Within DFT (PBEsol), the (112̄0) Mn₃Fe₂Co₂ surface (space group R3̄m) (3.6 Å thick) (remark: doubtful) is found to have a mean NN distance of 2.347 angstrom, a vertical distance between the film's topmost and bottommost nuclei of 2.708 angstrom and a shortest interatomic distance of 2.248 angstrom.
Within r2SCAN meta-GGA, sodium on the mercury site in cinnabar-type HgTe (1 of 12 replaced) is found to have a lattice parameter along the a axis of 4.638 angstrom, a mean dopant-site bond length (CN = 2) of 3.007 angstrom and a per-atom volume change ΔV/V0 of -1.827 %.
Within r2SCAN+D3(BJ)+SOC, indium on the titanium site in MoSi2-type Ti₂Pd (1 of 18 replaced) is found to have a near-Fermi-level density of states (DOS, window half-width ≈ 0.4 eV) of 0.764 states/eV per atom.
Within DFT (PBEsol), LaTaN₂O (space group P2₁/m) is found to have a theoretical energy gap of 2.16 eV. When LaTaN2O (alloy, C2/m) is measured, the band gap is 1.9 eV (optical measurement).
the (100) Mg₂LaZn₄ surface (space group I4/mmm) (6.9 Å thick) was studied in optB88-vdW, where its theoretical energy gap equals 0.00 eV.
the (110) Ca₃Mg₄Sc surface (space group P4/mmm) (8.0 Å thick) was studied in PET-OMAD-S (machine-learned potential), where its surface formation energy equals 0.62 J/m².
Within DFT (PBEsol), the (001) Mg₂NF surface (space group I4₁/amd) (5.0 Å thick) is found to have an EA of 2.54 eV.
Within r2SCAN+rVV10, a neutral manganese antisite on the scandium site in spinel Sc₂MnS₄ (28-atom cell, μi = μi(pure element)) (remark: not the ground state) is found to have a ΔEf of 3.70 eV.